According to SCAN, YSc3AlN5 [Cm] (-0.5% biaxial strain in the (010) plane) has a volume of 11.5 Å³/atom.
At the PBE level, orthorhombic TaWO4 [Cmmm, No. 65] shows a volume of 11.6 Å³/atom.
According to PET-OMAD-S (machine-learned potential), cubic ordered Ba0.5Sr0.5TiO3 [Fm-3m, No. 225] (-3% biaxial strain in the (001) plane) has a volume of 11.7 Å³/atom.
According to r²SCAN, cubic AlB3As4 [P-43m, No. 215] has a volume of 16.0 Å³/atom.
At the PBE level, trigonal CdGeNP [P3m1, No. 156] shows a volume of 18.8 Å³/atom.
At the PBEsol level, monoclinic Au3Zn3SnGe [Pm, No. 6] shows a volume of 17.7 Å³/atom.
According to PBE, monoclinic Cd5ZnSSe5 [Cm, No. 8] (+1.2% uniaxial strain along [010]) has a volume of 28.2 Å³/atom.
At the MACE-MPA-0 (machine-learned potential) level, rhombohedral EuMnO2 [R-3m, No. 166] (+1% biaxial strain in the (0001) plane) (remark: not the ground state) shows a volume of 14.2 Å³/atom.
At the SCAN level, trigonal ordered Ga0.5Al0.5N [P3m1, No. 156] shows a volume of 11.1 Å³/atom.
According to CHGNet 0.3.0 (machine-learned potential), cubic ordered Zn0.5Cd0.5Ga2O4 [F-43m, No. 216] has a volume of 11.4 Å³/atom.
According to PBEsol, tetragonal RbKCuBr4 [I-4m2, No. 119] has a volume of 36.5 Å³/atom.
At the PBEsol level, tetragonal AgAlSn [I4mm, No. 107] shows a volume of 19.7 Å³/atom.
At the PET-OMat-S (machine-learned potential) level, monoclinic ordered Ge1.5Si1.5N4 [Pm, No. 6] (+2% biaxial strain in the (010) plane) shows a volume of 12.0 Å³/atom.
According to PET-OMat-S (machine-learned potential), orthorhombic ordered W0.5Mo0.5N [Pmm2, No. 25] (+2% uniaxial strain along [100]) has a volume of 10.3 Å³/atom.
According to PBEsol, cubic K2Te [Fm-3m, No. 225] (at 3 GPa) has a volume of 38.1 Å³/atom. As measured, K2Te (Fm-3m) at ambient pressure has a volume of 45.15 Å³/atom (diffraction).
At the EAM (force field) level, Co3Al [P-3m1] (-3% uniaxial strain along [11-20]) shows a volume of 11.4 Å³/atom.
According to PBEsol, cubic NaBaZrNbO6 [F-43m, No. 216] has a volume of 13.5 Å³/atom.
According to PBE, 4H-Ge [P63/mmc, No. 194] has a volume of 24.1 Å³/atom. In the lab, Ge (Fd-3m) shows a volume of 22.64 Å³/atom (298 K, diffraction).
At the PBEsol level, monoclinic Ru2PtNiGe4 [Pm, No. 6] (-1% uniaxial strain along [100]) shows a volume of 14.6 Å³/atom.
According to PBE, CuO [P42/mmc] (+2% uniaxial strain along [100]) has a volume of 11.4 Å³/atom. In experiments on unstrained CuO (C2/c), the volume is 10.13 Å³/atom (diffraction).
At the MACE-MPA-0 (machine-learned potential) level, orthorhombic Sb2O3 [Pccn, No. 56] shows a volume of 18.8 Å³/atom. In experiments on it, the volume is 16.50 Å³/atom (diffraction).
According to r²SCAN, monoclinic Ta3VO10 [Pm, No. 6] (-1.5% biaxial strain in the (100) plane) has a volume of 13.1 Å³/atom.
At the SCAN level, trigonal ordered Sn0.125Si0.875 [P3m1, No. 156] shows a volume of 21.6 Å³/atom.
According to vdW-DF-cx, trigonal LiFeS2 [P-3m1, No. 164] has a volume of 14.2 Å³/atom.
According to PBEsol, Sr6CN2S [P4/mmm] has a volume of 24.5 Å³/atom.
According to r2SCAN+D3(BJ)-ATM, In2Ga2SSe3 [P3m1] has a volume of 26.5 Å³/atom.
At the r²SCAN level, tetragonal ordered W0.5Mo0.5Ge0.25Si1.75 [P4mm, No. 99] shows a volume of 13.6 Å³/atom.
According to r²SCAN, orthorhombic SrTiO3 [Amm2, No. 38] (+2% biaxial strain in the (010) plane) has a volume of 12.4 Å³/atom. Experimentally, unstrained SrTiO3 (Pm-3m) has a volume of 11.91 Å³/atom (diffraction).
At the PET-OMat-S (machine-learned potential) level, orthorhombic Mn3CoNi4 [Cmmm, No. 65] shows a volume of 11.8 Å³/atom.
According to PET-MAD-S 1.6 (machine-learned potential), tetragonal Y2Sc2InN5 [I4/mmm, No. 139] has a volume of 13.0 Å³/atom.
According to SevenNet-l3i5 (machine-learned potential), tetragonal Li2TiF6 [P42/mnm, No. 136] (-0.5% uniaxial strain along [100]) has a volume of 11.2 Å³/atom. As measured, unstrained Li2TiF6 (P42/mnm) has a volume of 10.64 Å³/atom (diffraction).
At the MACE-MPA-0 (machine-learned potential) level, hexagonal VNbC2 [P-6m2, No. 187] (-4.5% biaxial strain in the (0001) plane) shows a volume of 10.0 Å³/atom.